Formula; Space group; Case; Method; Result; measured
NaHg; Pmma; at 4 GPa, started as Cmcm; r²SCAN; mean atomic volume 21.7 Å3/atom; NaHg (Cmcm) at ambient pressure: volume = 25.26 Å³/atom (diffraction)
HfGeW2Si2; Amm2, No. 38; -; HSE; average DOS within approximately ±0.2 eV of the Fermi level 0.336 states/eV per atom; -
Sn4GeSi3; P3m1, No. 156; at 1 GPa; r²SCAN; relative change in volume ΔV/V_0 -1.802 %; -
NaLaTi2O6 (sodium lanthanum titanate); P4/mmm, No. 123; +2% biaxial strain in the (100) plane, other dimensions held; r²SCAN; theoretical minimum vertical band gap 2.558 eV; -